Computed values

We ran LDA on BTe (space group #164) and found that its calculated smallest direct gap is 2.482 eV.
We ran MACE-MPA-0 (machine-learned potential) on GaIr3B (space group #166) and found that its lowest optical phonon at the zone centre (negative if imaginary) is 29.70 cm⁻¹.
We ran revTPSS on Sn2CuZnO6 (space group #146) and found that its density of states within about 0.2 eV of the Fermi level is 0.448 states/eV per atom, its spin polarisation near the Fermi level is -99.90 % and its largest spin moment on one atom is 0.637 μB.
When Zr4N2O5 (space group #108) is calculated with GGA-PBEsol, the electron effective mass is 0.81 electron masses.
When Li2CAs2 (space group I4/mmm) is calculated with GGA-PBEsol (remark: doubtful), the mean electronic relative permittivity is 12.58 and the long-wavelength refractive index (mean over directions) is 3.547.
When AlVTi5C3 (space group #160) is calculated with PET-OMat-S (machine-learned potential) (remark: without LO-TO splitting), the highest zone-center phonon is 675 cm⁻¹.
We ran HSE on AlInNa2Se4 (space group #82) and found that its formation energy is -1.07 eV per atom.
We ran GGA-PBEsol on NiGeF4 (space group #15) and found that its volume is 12.5 Å³ per atom.
When C4H8N2O2Se (space group #2) (ε_[010] = -3%, uniaxial) is calculated with r2SCAN+rVV10, the volume is 9.4 Å³ per atom.
When Al2MgSiO6 (space group #148) is calculated with HSE, the electron effective mass is 0.39 electron masses.
We ran r²SCAN on Co (cobalt) (space group #166) and found that its volume is 10.7 Å³ per atom. In experiments on Co (Fm-3m), the volume is 11.13 Å³/atom (291 K, diffraction).
When ZnLiNaTe2 (space group #156) is calculated with HSE, the electron effective mass is 0.14 electron masses.
When Pd3Ni3Ta2Mg4 (space group #123) is calculated with GGA-PBEsol, the volume is 14.7 Å³ per atom.
When ordered BaS0.25Se0.75 (space group #65) is calculated with PET-OMAD-S (machine-learned potential), the volume is 34.4 Å³ per atom.
We ran r²SCAN on PbHf5C3Ge3 (space group P3m1) and found that its density is 9.293 g/cm³, its mean distance to the nearest neighbour is 2.347 Å, its lattice constant a is 3.440 Å, its lattice constant c is 23.60 Å and its mean distance from the Hf site to its first shell of neighbours is 2.116 Å.
When TaZrHfSe6 (space group #146) is calculated with rev-vdW-DF2, the formation energy is -1.15 eV per atom.
When SnNiMn (space group #194) is calculated with r²SCAN, the magnetic moment is 1.31 μB per atom.
When Ga3Co4Ge (space group #166) is calculated with r²SCAN, the density is 9.206 g/cm³, the mean distance to the nearest neighbour is 2.447 Å, the lattice constant a is 4.042 Å, the lattice constant c is 19.80 Å and the mean distance from the Ge site to its 8 nearest neighbours is 2.451 Å.
We ran rSCAN on β-HgS (space group F-43m) (-1.2% uniaxial strain along [111]) and found that its energy relative to the unstrained cell is 0.735 meV/atom and its uniaxial stress, positive in tension is -0.694 GPa.
We ran r²SCAN on Ru2VTi3Si4 (space group #38) and found that its density of states within about 0.2 eV of the Fermi level is 0.536 states/eV per atom, its spin polarisation near the Fermi level is -8.17 % and its largest spin moment on one atom is 1.365 μB.
We ran PET-OMAD-S (machine-learned potential) on Au2ZnGeS4 (space group Pmn21) and found that its bulk modulus is 40 GPa.
When CoIr4Hf5 (space group #123) is calculated with HSE (remark: not the ground state), the calculated band gap is 0.00 eV.
When Ni7Cr (space group #123) is calculated with PET-OMat-S (machine-learned potential), the lowest optical phonon at the zone centre (negative if imaginary) is 146.9 cm⁻¹.
When Ni2Ba3O5 (space group #65) (keeping the Sr3Ni2O5 lattice) is calculated with r²SCAN, the magnetic moment is 0.00 μB per atom.
When Zr3As4 (space group #220) is calculated with rSCAN, the density of states within about 0.4 eV of the Fermi level is 0.216 states/eV per atom.
When TaTiGe (space group #129) is calculated with GGA-PBEsol, the formation energy is -0.48 eV per atom.
When K2AgAuTe2 (space group C2/m) is calculated with r2SCAN+D3(BJ), the electron effective mass is 0.36 electron masses.
We ran BEEF-vdW on Cu2InGaO4 (space group P-6m2) and found that its calculated band gap is 0.37 eV.
We ran MACE-MPA-0 (machine-learned potential) on Pt6CoMn (space group #99) and found that its elastic Debye temperature is 301.7 K.
We ran GGA-PBEsol on NiY5S4 (space group #87) and found that its lowest optical phonon at the zone centre (negative if imaginary) is 106.3 cm⁻¹.
When Bi2Pb2S7 (space group #74) is calculated with r²SCAN (remark: doubtful), the density of states within about 0.4 eV of the Fermi level is 0.235 states/eV per atom.
We ran rVV10 on C50H56F4N4S2 (space group #2) and found that its electron effective mass is 1.92 electron masses.